| formula | symmetry | method | result | experiment |
|---|---|---|---|---|
| orthorhombic silicon monoselenide | Cmcm, No. 63 | rev-vdW-DF2 | average volume per atom 20.9 A^3/atom | - |
| cubic AlSr2GeO6 | Fm-3m, No. 225 | r2SCAN | majority-minus-minority spin polarisation of the current -76 %; smallest unscreened plasma frequency for any polarisation direction 2.32 eV; maximum plasma frequency over all directions 2.32 eV; resistivity–mean free path product 23.6 10⁻¹⁶ Ω m²; (ρλ)_min (best transport axis) 23.6 10⁻¹⁶ Ω m²; ρ0λ along the worst transport axis 23.6 10⁻¹⁶ Ω m² | - |
| orthorhombic VMgO3 | Pnma, No. 62 | r2SCAN+U | average volume per atom 9.5 A^3/atom | VMgO3 (Cmmm): volume 13.88 Å³/atom (diffraction) |
| Na2CoF4 | Pbam | r2SCAN | bulk modulus K 62 GPa | - |